vdW-DF-cx run on TiBr2 in No. 164 finished: spin magnetic moment μ_S on the titanium atom = 1.20 μ_B
DFT-PBEsol run on α-SnS in Pnma finished: a-axis length = 11.074 Å, lattice constant b = 3.980 Å, unit-cell edge length c = 4.250 Å [experiment: a = 11.19, b = 3.98, c = 4.33 Å (295 K, synchrotron powder XRD, on the paper's own axes)]
revPBE run on ZrRb2F6 in No. 164 (remark: the highest polar mode's) finished: TO phonon wavenumber at the Brillouin zone centre = 458 cm-1
r2SCAN+D4 run on rutile SnO2 in No. 136 finished: highest zone-center phonon frequency with LO-TO splitting = 771 cm-1
DFT-HSE06 run on fluorite ThO2, using the r²SCAN-relaxed structure finished: theoretical E_g = 6.1 eV [experiment: band gap = 6.0 eV (fluorite)]
r2SCAN+rVV10 run on cubic BiAgCs2Br6 (remark: without LO-TO splitting) finished: highest phonon wavenumber at q = 0 (without LO–TO splitting) = 182 cm-1 [experiment: highest zone-centre phonon = 175 cm⁻¹ (single crystal, Raman spectroscopy at 532 nm)]
RPBE run on Sm2O3 in C2/m finished: a-axis length = 14.584 Å, lattice constant b = 3.650 Å, unit-cell edge length c = 8.992 Å, lattice angle β = 100.55 deg [experiment: a = 14.16, b = 3.621, c = 8.84 Å (powder X-ray diffraction, on the paper's own axes)]
optB86b-vdW run on SbSeI in No. 62 finished: a-axis length = 8.725 Å, lattice constant b = 4.138 Å, unit-cell edge length c = 10.532 Å [experiment: a = 8.708, b = 4.131, c = 10.422 Å (on the paper's own axes)]
DFT-r2SCAN run on B1 KBr finished: a-axis length = 6.603 Å [experiment: a = 6.6 Å (NaCl type, 298 K)]
r2SCAN+D3 run on Fe2MgO4 in No. 74 (remark: D3 may have made this false) finished: a-axis length = 5.874 Å, lattice constant b = 5.908 Å, unit-cell edge length c = 8.304 Å
PET-OMat (a learned potential that was trained on PBE), at its own relaxed structure and not DFT's run on InZrPd2 in No. 225 finished: average volume per atom = 18 Å³/atom
revPBE+D3 run on zinc-blende BP (remark: of the electrons alone, at long wavelengths) finished: optical index n = 3.02, refractive index anisotropy (Δn) = 0.000 [experiment: refractive index = 2.98 (single crystal, Brewster angle at 778 nm)]
DFT-PBE run on L12 AuCu3 finished: a-axis length = 3.780 Å [experiment: a = 3.74 Å (ordered cubic)]
r2SCAN0 run on FeB-type ZrSi finished: a-axis length = 6.972 Å, lattice constant b = 3.784 Å, unit-cell edge length c = 5.290 Å [experiment: a = 6.993, b = 3.784, c = 5.3 Å (powder, Debye-Scherrer XRD, on the paper's own axes)]
DFT-HSE06 run on rock-salt KH finished: average volume per atom = 23 Å³/atom [experiment: volume = 23.15 Å³/atom (diffraction)]
DFT-r2SCAN run on cubic Sc2O3 in No. 206 finished: high-frequency relative permittivity = 4.25 [experiment: electronic permittivity = 4 (from n squared)]
DFT-PBEsol run on Ni3Si in No. 221 finished: enthalpy of formation = -0.5 eV/atom [experiment: formation enthalpy = -149 kJ/mol, or -0.386 eV/atom (298 K)]
revPBE+D3 run on Li2B4O7 in No. 110 finished: polycrystalline shear modulus G = 43.2 GPa, polycrystalline Young's modulus E = 96.3 GPa, Poisson's ratio (polycrystalline average) = 0.114, c11 = 130 GPa, c12 = -5.2 GPa, c13 = 25.3 GPa [experiment: C11 = 127.6 GPa (single crystal, 298 K, plate resonance), C12 = 8.9 GPa (single crystal, 298 K, plate resonance), C13 = 31.9 GPa]
DD-RSH-CAM run on B4C in No. 8, using the r²SCAN-relaxed structure finished: theoretical E_g = 4.0 eV [experiment: B4C (R-3m): band gap = 2.09 eV (boron carbide, exact stoichiometry not stated; later revised value)]
HSEsol run on SnZrS3 in No. 62 finished: theoretical minimum direct band gap = 1.45 eV [experiment: band gap = 1.21 eV (powder, optical measurement)]
DFT-HSE06 run on Al2Mn3Si3O12 in No. 230 (remark: in its own antiferromagnetic order) finished: net spin moment = 0.0 μB per atom
OFR2 run on MnPS3 in No. 12 finished: enthalpy of formation = -0.5 eV/atom
vdW-DF-cx run on CaTi2O4-type Cr2MgO4 finished: average volume per atom = 9 Å³/atom [experiment: Cr2MgO4 (Fd-3m): volume = 10.33 Å³/atom (diffraction)]
DFT-PBE run on VMg2BiO6 in No. 62 finished: a-axis length = 12.441 Å, lattice constant b = 5.509 Å, unit-cell edge length c = 8.000 Å